Computed values

Q: What does optPBE-vdW give for Mn4Co5 in I4/mmm?
A: The net magnetic moment μ is 2.3 μB/atom.

Q: What does r2SCAN meta-GGA give for CsMoSO6 in P312?
A: The net magnetic moment μ is 0.1 μB/atom.

Task: estimate the r2SCAN meta-GGA result for BaVAs2O8 in C2/m (+1% equibiaxial strain in (001)).
Answer: net magnetic moment μ 0.1 μB/atom

Q: What does HSE06 hybrid DFT give for Cr3AgS8 in C2/m?
A: The net magnetic moment μ is 0.3 μB/atom.

Task: estimate the MS1 result for Y3TiO6 in R3.
Answer: net magnetic moment μ 0.1 μB/atom

Task: estimate the DFT (PBEsol) result for Sc3Mn2IrSnGe2 in Amm2.
Answer: net magnetic moment μ 0.6 μB/atom

Q: What does r2SCAN meta-GGA give for Mg2ScNi9 in R-3m (+2% equibiaxial strain in (0001), other strain components zero)?
A: The net magnetic moment μ is 0.3 μB/atom.

Q: What does r2SCAN meta-GGA give for Fe3N2 in I4/mmm (spins ferromagnetic)?
A: The net magnetic moment μ is 1.8 μB/atom.

Q: What does r2SCAN meta-GGA give for VCo2Al in P4/mmm?
A: The net magnetic moment μ is 0.5 μB/atom.
Measurements on VCo2Al (Fm-3m) find a saturation moment per atom of 0.4875 μB.

Q: What does HSE06 hybrid DFT give for UCuC2 in P4/nmm?
A: The net magnetic moment μ is 0.4 μB/atom.

Q: What does DFT (PBEsol) give for MgFe2TaO6 in R3 (remark: not the ground state)?
A: The net magnetic moment μ is 0.9 μB/atom.

Q: What does r2SCAN meta-GGA give for InCrO2 in C2/m (+0.75% biaxial strain in the (010) plane)?
A: The net magnetic moment μ is 0.0 μB/atom.

Task: estimate the TM result for Cr4AgHgSe8 in F-43m (spins parallel).
Answer: net magnetic moment μ 0.8 μB/atom

Task: estimate the r2SCAN meta-GGA result for Li2MnCl4 in I-42m (parallel spin configuration).
Answer: net magnetic moment μ 0.7 μB/atom

Q: What does DFT-LDA give for Ru3Ga in Fm-3m?
A: The net magnetic moment μ is 0.3 μB/atom.

Task: estimate the r2SCAN meta-GGA result for FeB in Pnma (AFM, alternating (010) planes).
Answer: net magnetic moment μ 0.0 μB/atom
Measurements on FeB (Pnma) find a saturation moment per atom of 0.56 μB (extrapolated to 0 K).

Q: What does DFT (PBEsol) give for FeCo3Au3 in Cm (+3% axial strain along [100] at fixed cross-section)?
A: The net magnetic moment μ is 1.1 μB/atom.

Task: estimate the r2SCAN meta-GGA result for Cr2FeCo9N3 in P-3m1.
Answer: net magnetic moment μ 1.6 μB/atom

Task: estimate the DFT (PBEsol) result for Fe2ZrGa2 in I4/mmm.
Answer: net magnetic moment μ 0.8 μB/atom

Task: estimate the DFT-LDA result for ZrV3S5Te3 in P3m1.
Answer: net magnetic moment μ 0.2 μB/atom

Q: What does PBEsol+U give for NdAuIn3 in I4mm?
A: The net magnetic moment μ is 0.2 μB/atom.

Q: What does BLYP give for CoFe2Zn in P4mm?
A: The net magnetic moment μ is 1.5 μB/atom.

Q: What does DFT-LDA give for Fe3Pt2Ni in P3m1?
A: The net magnetic moment μ is 1.6 μB/atom.

Q: What does MS0 give for LiTmNiSn in F-43m?
A: The net magnetic moment μ is 0.5 μB/atom.